Calculated properties

At the PBEsol+D3(BJ)-ATM level, B3 beryllium sulfide (-3% uniaxial strain along [001]) shows an atomic volume of 13.7 Å3/atom.
According to DFT-PBEsol, AgFeO2 (R-3m) (+3% uniaxial strain along [1-100]) has a unit cell dimension a of 2.875 Å, a lattice parameter c of 18.69 Å, a volumetric mass density of 7.449 g/cm³, a ⟨dNN⟩ of 1.965 Å, a d_min(Ag–first shell) of 2.131 Å and a first-shell Ag bond distance (max.) of 2.131 Å. Measurements on unstrained AgFeO2 (3R delafossite, R-3m) find a = 3.039, c = 18.584 Å (300 K, hexagonal setting, powder XRD). Measurements on unstrained AgFeO2 (delafossite, R-3m) find a density of 6.39 g/cm³ (single crystal, Berman balance in toluene).
According to HSE06@PBE, Pt3Cs2S2Se2 (Fmm2) (+1% biaxial strain in the (001) plane) has a calculated minimum vertical band gap of 2.537 eV.
At the DFT-r2SCAN level, RhLi (P-6m2) (-2% biaxial strain in the (0001) plane) shows an average band velocity magnitude at EF of 4.943 10⁵ m/s, a strain energy per atom of 15.81 meV/atom and an avg. in-plane stress (+ = tension) of -9.545 GPa.
At the DFT-PBEsol level, Ga2InN3 (Cm) shows an average electron effective mass of 0.09 m0.
According to HSE06@PBE, GeSi5N8 (R-3m) (-0.75% biaxial strain in the (0001) plane) has a calculated minimum vertical band gap of 3.844 eV.
According to MACE-MPA-0 (machine-learned potential), Zr2TaBa3O9 (P4/mmm) has a wavenumber of the lowest-lying optical phonon at the Brillouin zone centre (negative if imaginary) of 65.56 1/cm.
According to PET-OMat-S (machine-learned potential), FeB-type zirconium monosilicide (+3% biaxial strain in the (001) plane) has an atomic volume of 18.5 Å3/atom. When unstrained ZrSi (Pnma) is measured, the volume is 17.41 Å³/atom (diffraction).
At the DFT-PBEsol level, Ga3Al4P2As5 (Cm) (-3% biaxial strain in the (010) plane) shows a unit cell dimension a of 16.77 Å, a b-axis length of 4.050 Å, a lattice parameter c of 9.423 Å, a volumetric mass density of 4.218 g/cm³, a ⟨dNN⟩ of 2.372 Å and a d_min(As–first shell) of 2.400 Å.
At the MACE-MPA-0 (machine-learned potential) level, AlAuSe2 (P3m1) shows an atomic volume of 25.5 Å3/atom.
At the GFN1-xTB (tight binding) level, a freestanding sheet of MoWS4 (+1.5% uniaxial strain in its plane, at right angles to a shortest lattice vector, other dimensions held) shows a strain energy per atom of 2.592 meV/atom and an in-plane uniaxial stress (+ tensile, − compressive) of 1.701 N/m.
At the DFT-PBEsol level, CsCl-type rubidium bromide (Pm-3m) shows a mean clamped-ion dielectric constant of 3.002, a directionally averaged long-wavelength refractive index of 1.733 and a ne − no of 0.000. As measured, RbBr (cubic, Fm-3m) has a refractive index of 1.5539. As measured, RbBr (phase not stated) has an electronic permittivity of 2.34 (4 K).
At the DFT-r2SCAN level, ZrHfN2 (P-6m2) shows a DOS within ~0.4 eV of EF of 0.249 states/eV per atom.
According to PET-OMAD-S (machine-learned potential), NaLiGe2Ta2O10 (C2) has an atomic volume of 12.5 Å3/atom.
According to DFT-PBE, Ga5CoTi (P4/mmm) (+2% uniaxial strain along [001], other dimensions held) has a ⟨dNN⟩ of 2.555 Å, a d_min(Ga–first shell) of 2.442 Å and a first-shell Ga bond distance (max.) of 2.884 Å.
According to rev-vdW-DF2, ferrous chloride (FeCl2) (C2/m) (-3% biaxial strain in the (001) plane) (remark: not the ground state) has an atomic volume of 19.8 Å3/atom. As measured, unstrained FeCl2 (R-3m) has a volume of 21.91 Å³/atom (diffraction).